Calculated properties

compound; symmetry; case; functional; result; experimental value
Co6MgGe6; P6/mmm; uniaxial strain ε = +1.2% along [11-20]; GGA-PBEsol; average volume per atom 12.7 Å³/atom; unstrained Co6MgGe6 (P6/mmm): volume = 13.27 Å³/atom (diffraction)
Y2ScAlO6; P-6m2; on the lattice of La2ScAlO6; GGA-PBEsol; "average nearest-neighbor distance ⟨d_NN⟩ 2.070 angstrom; average Y-site bond length (6 nearest neighbors) 2.364 angstrom"; -
CSi3; P-4m2; -; SCAN; DOS near E_F (about ±0.2 eV) 0.073 states/eV per atom; -
Cd2Zn2Se3Te; Cm; -4.5% biaxial strain in the (001) plane; GGA-PBEsol; average volume per atom 25.2 Å³/atom; -